Calculated properties

Ba-Mg-Pd-Al compound BaMgPdAl (R3m, rhombohedral) by r2SCAN+SOC -> volume per atom 27.3 Å³ per atom
Ca2AlGeAs (P-1, triclinic), neutral As vacancy defect (VAs), 30-atom supercell by r²SCAN -> maximum displacement of a host atom from its unrelaxed position 0.361 Å
Nb-Co-Ni-Al compound NbCo3Ni3Al (Amm2, orthorhombic), neutral antisite Ni on the Al sublattice (NiAl), supercell size: 32 atoms, reference: pure elements by MACE-MPA-0 (machine-learned potential) -> energy of formation 1.66 eV
Ru-Ir compound RuIr (P-6m2, hexagonal), (11-20)-oriented surface, thickness t = 6.8 Å by GGA-PBEsol -> surface energy 3.68 J/m2
Cs3NaMo2O8 (cesium sodium molybdenum oxide) (P-3m1, trigonal) by HSE -> theoretical largest energy gap near the Fermi level 6.232 eV, theoretical HOMO-LUMO gap 6.232 eV
dysprosium oxysulfide (P-3m1, trigonal) by GGA-PBEsol -> net magnetization 2.00 μ_B/atom
La-Pt-Au-Al compound La2Pt3AuAl4 (P-4m2, tetragonal), neutral Au vacancy defect (VAu), supercell size: 40 atoms, reference: pure elements by HSE (remark: doubtful: it includes the strain energy of another functional's geometry) -> energy of formation 1.16 eV
La6In2N (Fm-3m), As substituting for N, 1 in 4 by r2SCAN+SOC -> electronic DOS in a window of about ±0.4 eV centered on the Fermi energy 0.957 states/eV per atom
Sr2Ag4SbAs3 (C222, orthorhombic), substitutional Ge impurity at the As site (GeAs) (8-fold site), site fraction 1/9 by HSE -> ΔE_sub 0.29 eV
Nb2RhCo2 (P4/mbm), Ag substituting for Rh, 1 in 6 by r²SCAN -> length of lattice vector a 6.849 Å, c 2.980 Å, avg. dopant–NN distance (14 neighbors) 2.912 Å, relative variation of the volume per atom 0.856 %
La10In3Sb3 (lanthanum indium antimonide) (P-62m, hexagonal), neutral native Sb interstitial (Sb(i)), 32-atom supercell by v2-sregTM -> electronic DOS in a window of about ±0.4 eV centered on the Fermi energy 1.128 states/eV per atom
Cu5Al, (10-10) film, about 8 Å thick ({11-20} on the underlying hexagonal axes) by DFT-LDA -> WF 4.87 eV
1T-silicon ditelluride, substitutional As impurity at the Te site (AsTe), site fraction 1/36 by rVV10 (remark: doubtful) -> electronic DOS in a window of about ±0.4 eV centered on the Fermi energy 0.511 states/eV per atom
Au-Al compound AuAl (I4/mcm, tetragonal) by GGA-PBEsol -> electronic DOS in a window of about ±0.4 eV centered on the Fermi energy 0.276 states/eV per atom
Pt-Cu compound Pt7Cu2 (P-31m, trigonal) by GGA-PBEsol -> electronic DOS in a window of about ±0.4 eV centered on the Fermi energy 1.099 states/eV per atom
YScIn2N4 (P4mm), (110) surface, 9.4 Å film by HSE12s -> E_vac − E_VBM 4.26 eV
NbRhP (niobium rhodium phosphide) (Pnma, orthorhombic), neutral antisite P on the Nb sublattice (PNb), supercell size: 24 atoms, reference: pure elements by HSE (remark: doubtful: it includes the strain energy of another functional's geometry) -> energy of formation 2.42 eV
ZnWS4 (zinc tungsten sulfide) (C2/c, monoclinic) by r2SCAN+rVV10 -> mean interatomic distance between zinc and its 4 nearest neighbouring atoms 2.348 Å
CsKPdH4 (I-4m2), (100) surface, 9.1 Å film by PET-MAD-S 1.6 (machine-learned potential) -> surface energy 0.19 J/m2
Ag-In-Ga compound AgInGa2 (P4/mmm, tetragonal), substitutional Li impurity at the Ag site (LiAg), site fraction 1/8 by GGA-PBEsol -> electronic DOS in a window of about ±0.4 eV centered on the Fermi energy 0.364 states/eV per atom
Sc-Al-Sn compound Sc6AlSn (P4/mmm, tetragonal), substitutional Pb impurity at the Sn site (PbSn), site fraction 1/4 by GGA-PBEsol -> ΔE_sub 0.64 eV
wurtzite indium(III) arsenide (P63mc, hexagonal) by GFN1-xTB (tight binding) -> elastic stiffness constant C44 11.06 GPa, ν (Hill average) 0.382, polycrystalline longitudinal sound velocity 3.568 km/s, S-wave velocity of the polycrystalline material 1.559 km/s, θD from the mean sound velocity 172.4 K [lab value: InAs (F-43m): Poisson's ratio = 0.282 (isotropic average of measured elastic constants), longitudinal speed of sound = 4.35 km/s, transverse speed of sound = 2.35 km/s, Debye temperature = 262 K]
MoPt5 (P-62m) by GGA-PBEsol -> ΔHf -0.19 eV per atom
HfZrSnS6 (hafnium zirconium tin sulfide) (R3, rhombohedral), sheet, 2-layer by HSE06+D3 -> CBM depth below vacuum 5.67 eV